Simulation summary

compound, symmetry, case, experiment, theory, remark, result
a-Al2O3 with an OH site density of 7.2 sites/nm², -, "reaction O-H* + MoOCl4 → O-MoOCl3* + HCl at a full inhibitor layer of (dimethylamino)trimethylsilane (bound by SiMe3(NMe2) + H* → SiC3H9* + C2H7N; 2.7 per nm²), less one molecule per cell,, 1.11 nm² supercell, gas pressure 10 Pa", -, transition-state theory on r2SCAN+rVV10, not checked against measurements; one patch of a glass that a learned potential made; the slab has a lower form; with estimated vibrations, "log10 of the net rate per site in s⁻¹ at 250 °C, ignoring competing reactions 4.2; log10 of the net rate per site in s⁻¹ at 400 °C, ignoring competing reactions 4.0; log10 of the net rate per site in s⁻¹ at 550 °C, ignoring competing reactions 3.7"
(111) ISF in zb-Zn0.5Cd0.5Se (random alloy), -, segregation not included, -, PBEsol on r2SCAN geometries, the same calculation in r2SCAN missed its lab check, γSF 8.3 mJ/m²
amorphous InGaZnO4 quenched at 270 K/ps, -, "O atom (bonded to 2 In and 1 Zn; 2.68 Å from the defect) at interstitial H (charge -1; as a hydroxyl; nearest metals Zn at 2.4 Å, Zn at 2.5 Å, In at 2.7 Å, In at 2.8 Å and Ga at 3.2 Å)", -, HSE06 on r2SCAN geometries, "such values missed their lab check; a learned potential made the glass; metals trap two of the electrons, and in HSE06 such forms are almost never as stable as charge +1", ¹⁷O quadrupole coupling constant (C_Q) 4.62 MHz
LaOs2Si2, #139, -, a = 4.199 Å, r²SCAN, -, a-axis lattice constant 4.233 Å; c lattice constant 10.024 Å
the reaction CH3CH(CH3)CH3* → CH3C(CH3)CH3* + H* on N/Ti-terminated TiN(100), -, -, -, harmonic transition-state theory on optB88-vdW//rev-vdW-DF2, the same calculation in rev-vdW-DF2 missed its lab check on barriers, "base-10 logarithm of the forward reaction rate constant in s⁻¹ at 200 °C -4.6; base-10 logarithm of the forward reaction rate constant in s⁻¹ at 300 °C -1.8; base-10 logarithm of the forward reaction rate constant in s⁻¹ at 400 °C 0.1; log10(k_rev/s⁻¹) at 300 °C, per site at unit coverages 6.6; log10 of the probability of reaction per surface impingement from the gas at 300 °C -12.7"
rutile TiO2 supercell (8 formula units) with 1 Zr substituting for Ti, -, "single-domain pseudomorphic (101) film on SnO2, P1 symmetry, referred to the ideal rutile axes, at constant strain and 0 K", -, PBEsol, "the same calculation in r2SCAN+rVV10 missed its lab check; for one orientation of the dopants; the cell is polar, so this may be a frozen ferroelectric's response; undoped rutile TiO2 comes out much too soft", minimum eigenvalue of the total (electronic + ionic) dielectric tensor 51.5; second-largest principal static dielectric constant 96.4; static dielectric constant εs (largest principal component) 170
gas-phase dissociative ionization e⁻ + Si(O)HMe → Si(O)H + CH3⁺ + 2 e⁻, -, -, -, ωB97M-V//ωB97X-D3(BJ), not checked against measurements, thermodynamic energy threshold E_thr at 0 K 13.36 eV
Si dangling bond (backed by two Si and one O) with added H near the interface of HfO2/SiO2 on Si(001) (model 2), -, "at a depth of 0.6 Å in Si, measured from interface 1 between its upper (001) face and SiO2", -, HISS, one site in one model; a lower structure may be missing; the same calculation in HSE06 missed its lab check, "energy released on binding a free H atom, with the defect in charge state 0 both before and after 3.71 eV; BE relative to gas-phase atomic H (EF − EV = 0 in Si, positive = favorable binding) 3.35 eV; binding energy relative to an isolated H atom with the Fermi level at Si midgap (positive = bound) 3.71 eV; dissociation energy to release a free H atom with the Fermi level at the CBM of Si (positive if bound) 3.71 eV"
vacuum-separated ZrO2 (100) slab containing 8 cation planes and constructed from the tetragonal structure (space group P42/nmc), -, "Miller indices referred to a 3.6 × 3.6 × 5.2 Å cell, 4 H2O adsorbed per 37 Å² surface cell on each side", -, one-shot HSE06 on r2SCAN+rVV10 orbitals and geometries, not checked against measurements; some molecules are loosely bound and turn easily; sensitive to the arrangement of H; the k-mesh can miss a band edge, E_vac − E_CBM(bulk) averaged over both faces 2.33 eV
clean (110)-oriented RuAl surface, -, "N atom (bonded to H and 2 C, and to Al of the surface) of intact adsorbed pyrrole, surface coverage 1.00 nm⁻²", -, r2SCAN ΔSCF on r2SCAN+rVV10 geometries, not checked against measurements, "core-level N 1s binding-energy shift (relative to N bonded to H and 2 C in gaseous pyrrole, after adding the adsorbate-free surface's work function) -1.81 eV; initial-state part of the N 1s shift (relative to N bonded to H and 2 C in gaseous pyrrole, after adding the adsorbate-free surface's work function) 1.04 eV; final-state (screening) part of the N 1s shift (relative to N bonded to H and 2 C in gaseous pyrrole, after adding the adsorbate-free surface's work function) -2.85 eV"
Al, Fm-3m, -, -, PBEsol, not checked against measurements, squared Drude plasma energy 155 eV²
initially clean Si(100)-p(2×2) with buckled dimers after adsorption of 3.4 HF molecules per nm², -, in-plane supercell area: 1.18 nm2, -, r2SCAN+rVV10, this method missed its lab check on level shifts, ΔE_vac vs. the unmodified surface (referenced to the potential deep in the slab) 0.36 eV